DFT results

aluminium sulfide in Cc by PET-OMat-S+D3(BJ) (machine-learned potential) -> mean atomic volume 20.9 Å3/atom
NiPt7Ge4Si4 in Pm by SevenNet-l3i5 (machine-learned potential) -> mean atomic volume 15.8 Å3/atom
scandium niobate in Cmmm, +3% [010] uniaxial strain by PBE -> mean atomic volume 12.4 Å3/atom
FeB-type hafnium monosilicide in Pnma, biaxial ε∥ = +0.5%, (001) plane by SevenNet-0 (machine-learned potential) -> mean atomic volume 17.3 Å3/atom; vs expt.: unstrained HfSi (Pnma): volume = 16.97 Å³/atom (diffraction)